Calculated properties

Y2Cu3Zn14 [R-3m]
functional: DFT-r2SCAN
formation energy: -0.3 eV per atom

Sr3CaY2MgSn5O18 [P2_1/m]
functional: DFT-HSE06
volume: 13 Å³ per atom

Sc4TiO8 [Amm2]
functional: DFT-r2SCAN
volume: 13 Å³ per atom

LiIn2GeAs [R3m]
functional: r²SCAN+rVV10, with independent particles
film's extinction coefficient k at 365 nm: 2.48
film's refractive index n at 365 nm: 3.80

MgS [P6_3/mmc]
functional: DFT-r2SCAN
formation energy: -1.6 eV per atom
experiment: MgS (niningerite, Fm-3m): formation enthalpy -348 kJ/mol, or -1.8 eV/atom (298.15 K)

MgHfNi4 [F-43m]
functional: DFT-r2SCAN
volume: 13 Å³ per atom

ZrNi2BeBC [I4mm]
functional: DFT-r2SCAN
density: 6.25 g/cm³
energy above competing phases: 208 meV/atom
cohesive energy: 5.85 eV/atom
states at Fermi level: 0.38 per eV per atom

Ba2YNbO6 [I4/m]
functional: DFT-r2SCAN
calculated band gap: 3.6 eV
experiment: Ba2YNbO6 (Fm-3m): band gap 3.8 eV (powder, diffuse reflectance)

chalcopyrite CdGeAs2 [I-42d], start: r²SCAN, carriers: holes
functional: G₀W₀@r²SCAN
hole mass by G0W0, in the lightest direction: 0.10 mₑ
hole mass by G0W0, in the heaviest direction: 0.35 mₑ
assured density-of-states mass of the holes by G0W0: 0.21 mₑ
complexity factor of the holes by G0W0: 1.1
assured complexity factor of the holes by G0W0: 1.1

anticotunnite Li2O (102) surface
functional: DFT-r2SCAN
surface energy: 0.9 J/m²

Ti2Tc5Ge2 [P3m1]
functional: DFT-PBEsol
calculated band gap: 0.0 eV

Ba3SrHf4O12 [Im-3m]
functional: DFT-r2SCAN
remark: without LO-TO splitting
highest zone-center phonon: 800 cm⁻¹